DFT results

compound	symmetry	theory	atomic volume [Å³/atom]	measured
magnesium orthogermanate	C2/m	GGA-PBEsol	9.9	Mg2GeO4 (Fd-3m): volume 10.01 Å³/atom (diffraction)